Simulation summary

compound; space group; case; method; remark; maximum zone-center phonon frequency (no LO-TO splitting) [cm-1]; lab value
CdHgTe2; P-4m2; +1% biaxial strain in the (100) plane; SevenNet-0+D3(BJ) (machine-learned potential); without LO-TO splitting; 144; -
mercury telluride; P3₂21, no. 154; -1% biaxial strain in the (0001) plane; DFT-PBEsol; without LO-TO splitting; 164; HgTe (zinc blende, F-43m): highest zone-centre phonon = 116 cm⁻¹ (film, 1.5 K, resonant Raman scattering)
Sr2NF; R-3m; -; PET-MAD-S 1.6 (machine-learned potential); without LO-TO splitting; 428; -
ordered Ge₀.₂₅Si₀.₇₅; Pmc2₁, no. 26; +2.25% shear strain between [001] and [100]; Tersoff (force field); without LO-TO splitting; 524; Ge0.25Si0.75 (diamond-type random alloy, Fd-3m): highest zone-centre phonon = 502 cm⁻¹ (film, 300 K, Raman scattering)
SiGe3C4; P-43m; -1% uniaxial strain along [001]; DFT-PBEsol; without LO-TO splitting; 783; -
potassium fluoride; Fm3̄m, no. 225; +1.5% uniaxial strain along [111], other dimensions held; DFT-PBEsol; without LO-TO splitting; 177; unstrained KF (Fm-3m): highest zone-centre phonon = 185.8 cm⁻¹
ordered Sc₀.₇₅Al₀.₂₅N; Pm3̄m, no. 221; -; PET-MAD-S 1.6 (machine-learned potential); without LO-TO splitting; 561; -
Co3Pd; P-6m2; -; PET-OMat-S (machine-learned potential); without LO-TO splitting; 279; -
Co3Ag3Sn2; Pmm2; -; PET-OMat-S (machine-learned potential); without LO-TO splitting; 190; -
HfZrO4; P-4m2; +2% biaxial strain in the (001) plane, other dimensions held; SevenNet-0+D3(BJ) (machine-learned potential); without LO-TO splitting; 614; -
IrPt; R3̄m, no. 166; -1.5% biaxial strain in the (10-10) plane; DFT-r2SCAN; without LO-TO splitting; 212; -
L10 PtPd; -; -0.5% biaxial strain in the (001) plane; EAM (force field); without LO-TO splitting; 195; -
Ba₃Zr₂Te₇; I4/mmm, no. 139; -; PET-MAD-S 1.6 (machine-learned potential); without LO-TO splitting; 181; -
ZrMoS₄; P6̄m2, no. 187; -1.6% biaxial strain in the (0001) plane; GFN1-xTB (tight binding); "doubtful: it relaxed to a cell whose proportions differ from the given one's by over 8%; without LO-TO splitting"; 378; -
KCo₂In₉; P6/mmm, no. 191; at 2 GPa; PET-MAD-S 1.6 (machine-learned potential); without LO-TO splitting; 279; -
CsLuC2O6; C2/c; at 10 GPa; DFT-PBEsol; without LO-TO splitting; 1563; -
In₂AlN₂As; P3m1, no. 156; -; DFT-PBEsol; without LO-TO splitting; 593; -
tantalum phosphide; I4₁md, no. 109; +3.38% shear strain between [100] and [001]; DFT-r2SCAN; without LO-TO splitting; 412; unstrained TaP (I41md): highest zone-centre phonon = 411 cm⁻¹ (single crystal, Raman at room temperature)
BaSnHf2O6; Pmm2; -; SevenNet-0 (machine-learned potential); without LO-TO splitting; 653; -
TiCoAgAl; P4mm, no. 99; -3.6% biaxial strain in the (001) plane; MACE-MPA-0 (machine-learned potential); without LO-TO splitting; 292; -
ZrSiS₄; R3̄m, no. 166; -; PET-OMat-S (machine-learned potential); without LO-TO splitting; 413; -
hcp rhenium; -; +1.6% uniaxial strain along [1-100]; DFT-PBEsol; without LO-TO splitting; 116; -
MgCd3S2Te2; P3m1; -; PET-OMAD-S (machine-learned potential); without LO-TO splitting; 342; -
CdZnS2; P-4m2; -; AM05; without LO-TO splitting; 305; -